Q: What does PBE give for CaHfFe4 (#187) (spin-polarized, FM)?
A: The volume per atom is 15.1 A^3/atom.

Task: estimate the PET-MAD-S 1.6 (machine-learned potential) result for MgZnAsCl (P3m1) (at 3 GPa).
Answer: volume per atom 22.3 A^3/atom

Q: What does MACE-MPA-0 (machine-learned potential) give for KLiTa2O6 (#146) (external pressure of 6 GPa)?
A: The volume per atom is 12.0 A^3/atom.

Q: What does LDA give for TiWO5 (#107)?
A: The volume per atom is 17.1 A^3/atom.

Q: What does rigid-ion Morse (force field) give for MgCoO2 (#26) (remark: not the ground state)?
A: The volume per atom is 12.0 A^3/atom.

Task: estimate the MS2 result for A-type Y2O3 (P-3m1).
Answer: volume per atom 13.5 A^3/atom
In experiments on Y2O3 (Ia-3), the volume is 14.87 Å³/atom (diffraction).

Task: estimate the SevenNet-l3i5+D3(BJ) (machine-learned potential) result for InGaB2N4 (#111).
Answer: volume per atom 9.2 A^3/atom

Task: estimate the SevenNet-0 (machine-learned potential) result for Zr3Cu4Pb2 (#189).
Answer: volume per atom 18.5 A^3/atom

Task: estimate the LDA result for KAu4In6 (#187).
Answer: volume per atom 22.1 A^3/atom
Measurements on KAu4In6 (P-6m2) find a volume of 22.70 Å³/atom (293 K, diffraction).

Q: What does PBE give for Ge3Si3N8 (C2)?
A: The volume per atom is 10.6 A^3/atom.

Q: What does MACE-MPA-0 (machine-learned potential) give for Ga2Al2SbAs3 (Cm)?
A: The volume per atom is 24.9 A^3/atom.

Q: What does PBEsol give for TiNi (P-6m2) (at 7.5 GPa)?
A: The volume per atom is 12.5 A^3/atom.
When TiNi (P21/m) at ambient pressure is measured, the volume is 13.70 Å³/atom (diffraction).

Task: estimate the PBEsol result for Pb3ZrTi2O9 (#65) (external pressure of 7.5 GPa).
Answer: volume per atom 12.3 A^3/atom

Task: estimate the LDA result for Bi2WO6 (Aea2).
Answer: volume per atom 13.3 A^3/atom
Measurements on Bi2WO6 (Pca21) find a volume of 13.55 Å³/atom (diffraction).

Q: What does PBE+U give for h-YMnO3 (#185)?
A: The volume per atom is 12.9 A^3/atom.
In the lab, it shows a volume of 12.52 Å³/atom (200 K, diffraction).

Task: estimate the CHGNet 0.3.0 (machine-learned potential) result for CeB3C3 (R3m) (+3% biaxial strain in the (0001) plane) (remark: doubtful: it relaxed to a cell whose proportions differ from the given one's by over 8%).
Answer: volume per atom 9.6 A^3/atom

Q: What does rigid-ion Morse (force field) give for Mg4Zn3O7 (C2/m) (C2/m order with 43% unlike pairs)?
A: The volume per atom is 9.3 A^3/atom.

Task: estimate the PBEsol result for Pb3HfZr2Se9 (#156) (external pressure of 2 GPa).
Answer: volume per atom 28.0 A^3/atom

Task: estimate the PET-OMat-S (machine-learned potential) result for Li2Mn3VO8 (R-3m).
Answer: volume per atom 10.7 A^3/atom

Task: estimate the LDA result for Ni.
Answer: volume per atom 10.0 A^3/atom
In experiments on it, the volume is 10.94 Å³/atom (diffraction).

Q: What does non-SCC DFTB (tight binding) give for coesite (SiO2) (-4.5% equibiaxial strain in (001))?
A: The volume per atom is 10.3 A^3/atom.
Experiment gives unstrained SiO2 (C2/c) a volume of 12.71 Å³/atom (diffraction).

Task: estimate the PET-OMAD-S (machine-learned potential) result for Al2AsSb (#160).
Answer: volume per atom 25.9 A^3/atom

Task: estimate the LDA result for PbSnSTe (#25).
Answer: volume per atom 29.1 A^3/atom

Q: What does PET-MAD-S 1.6 (machine-learned potential) give for Nb (Fm-3m)?
A: The volume per atom is 18.9 A^3/atom.
In experiments on Nb (Im-3m), the volume is 18.56 Å³/atom (diffraction).

Q: What does GFN1-xTB (tight binding) give for Nb2S3Se (P3m1)?
A: The volume per atom is 16.5 A^3/atom.

Q: What does r2SCAN+D4 give for In2Ga2SSe3 (#156)?
A: The volume per atom is 26.5 A^3/atom.

Task: estimate the PBE result for Li2NbBiO6 (#148) (+0.75% equibiaxial strain in (0001)).
Answer: volume per atom 11.7 A^3/atom

Task: estimate the r²SCAN result for NiAl2 (#164) (+1% equibiaxial strain in (0001)).
Answer: volume per atom 13.6 A^3/atom

Task: estimate the PBE result for cubic CdF2 (-1% equibiaxial strain in (111)).
Answer: volume per atom 13.7 A^3/atom
Experimentally, unstrained CdF2 (Fm-3m) has a volume of 13.03 Å³/atom (diffraction).

Q: What does MACE-MPA-0 (machine-learned potential) give for In2GaBN4 (P3m1)?
A: The volume per atom is 12.3 A^3/atom.

Q: What does r²SCAN give for Ba2PbTiO6 (Pmm2)?
A: The volume per atom is 14.5 A^3/atom.

Task: estimate the PET-OMAD-S+D3(BJ) (machine-learned potential) result for double perovskite Ba2LuTaO6.
Answer: volume per atom 14.2 A^3/atom